Computed values

## C40 TiSi2
PET-OMat-S (machine-learned potential) results
remark: without LO-TO splitting
highest-frequency Γ mode without LO–TO splitting: 384 cm⁻¹

## AgAlSe2 in R-3m, No. 166
HSE06 results
remark: without LO-TO splitting
highest-frequency Γ mode without LO–TO splitting: 356 cm⁻¹

## CrC in Cmcm
PET-OMat-S (machine-learned potential) results
remark: without LO-TO splitting
highest-frequency Γ mode without LO–TO splitting: 667 cm⁻¹

## hexagonal diamond Sn in P63/mmc, No. 194, -1% biaxial strain in the (0001) plane
PBEsol results
remark: without LO-TO splitting
highest-frequency Γ mode without LO–TO splitting: 194 cm⁻¹
experiment: unstrained Sn (β-Sn, I41/amd): highest zone-centre phonon = 132.5 cm⁻¹ (Γ5 mode, neutron scattering)

## CaPtAs2O8 in C2/m, No. 12, +2% biaxial strain in the (001) plane
r2SCAN results
remark: without LO-TO splitting
highest-frequency Γ mode without LO–TO splitting: 942 cm⁻¹

## AgGeP in R3m, No. 160
BEEF-vdW results
remark: without LO-TO splitting
highest-frequency Γ mode without LO–TO splitting: 403 cm⁻¹

## Cu2AlBSe4 in I-4, No. 82
SevenNet-l3i5+D3(BJ) (machine-learned potential) results
remark: without LO-TO splitting
highest-frequency Γ mode without LO–TO splitting: 560 cm⁻¹

## In3AlAs2Sb2 in Pmm2, No. 25, +3% uniaxial strain along [010], other dimensions held
PBEsol results
remark: without LO-TO splitting
highest-frequency Γ mode without LO–TO splitting: 307 cm⁻¹

## LiNaMoSe4 in I-4, No. 82
PBEsol results
remark: without LO-TO splitting
highest-frequency Γ mode without LO–TO splitting: 349 cm⁻¹

## GaAl4P5 in I-4, No. 82, -1.6% biaxial strain in the (001) plane
r2SCAN results
remark: without LO-TO splitting
highest-frequency Γ mode without LO–TO splitting: 453 cm⁻¹

## Al5GaSn in P4/mmm
PET-OMAD-S (machine-learned potential) results
remark: without LO-TO splitting
highest-frequency Γ mode without LO–TO splitting: 262 cm⁻¹

## La2Ag6AlGa3 in P-6m2, on the lattice of Sr2Ag6AlGa3
PBEsol results
remark: without LO-TO splitting
highest-frequency Γ mode without LO–TO splitting: 274 cm⁻¹

## CaSWO6 in P3
PBEsol results
remark: without LO-TO splitting
highest-frequency Γ mode without LO–TO splitting: 978 cm⁻¹

## Cs2PuCl6 in P-3m1, No. 164, +2.4% biaxial strain in the (11-20) plane, other dimensions held
PBEsol results
remark: without LO-TO splitting
highest-frequency Γ mode without LO–TO splitting: 285 cm⁻¹

## C3IN in P21/m, No. 11, at 1.5 GPa
rVV10 results
remark: without LO-TO splitting
highest-frequency Γ mode without LO–TO splitting: 2236 cm⁻¹

## Cd2Al in Cmmm, No. 65, on the lattice of Zn2Al
PBEsol results
remark: without LO-TO splitting
highest-frequency Γ mode without LO–TO splitting: 328 cm⁻¹

## paramelaconite (Cu4O3)
r2SCAN results
remark: without LO-TO splitting
highest-frequency Γ mode without LO–TO splitting: 673 cm⁻¹
experiment: Cu4O3 (I41/amd): highest zone-centre phonon = 651 cm⁻¹ (film, micro-Raman)

## CuIn2AsSe2 in I-4m2
PBEsol results
remark: without LO-TO splitting
highest-frequency Γ mode without LO–TO splitting: 219 cm⁻¹

## Hf2MoAu in P4/mmm, No. 123
r2SCAN results
remark: without LO-TO splitting
highest-frequency Γ mode without LO–TO splitting: 201 cm⁻¹

## Sr2Au3Ge in R-3m, No. 166, +0.75% biaxial strain in the (0001) plane
PBEsol results
remark: without LO-TO splitting
highest-frequency Γ mode without LO–TO splitting: 155 cm⁻¹

## ZrSn2O6 in P-31m, No. 162
HSE06 results
remark: without LO-TO splitting
highest-frequency Γ mode without LO–TO splitting: 727 cm⁻¹

## Cu3Au-type VPt3, +1% uniaxial strain along [111]
PET-OMat-S (machine-learned potential) results
remark: without LO-TO splitting
highest-frequency Γ mode without LO–TO splitting: 175 cm⁻¹

## TiGaSi in Cmcm, No. 63, +2.4% biaxial strain in the (001) plane
PBEsol results
remark: without LO-TO splitting
highest-frequency Γ mode without LO–TO splitting: 397 cm⁻¹

## wurtzite MgTe
AM05 results
remark: without LO-TO splitting
highest-frequency Γ mode without LO–TO splitting: 257 cm⁻¹